Calculated properties

With PBEsol, we obtain for I substituting for Br in vacancy-ordered double perovskite Cs2TeBr6 [Fm-3m] (1 in 24) a theoretical maximum gap around the Fermi energy of 1.754 eV and a theoretical HOMO-LUMO gap of 1.754 eV. As measured, undoped Cs2TeBr6 (Fm-3m) has an optical gap of 2.68 eV (powder, UV-visible absorption).